{"formula": "CsSmSiS4", "sg": "P2_12_12_1", "experiment": "volume 27.34 Å³/atom (diffraction)", "xc": "HSE06 hybrid DFT", "average volume per atom [Å^3/atom]": 28}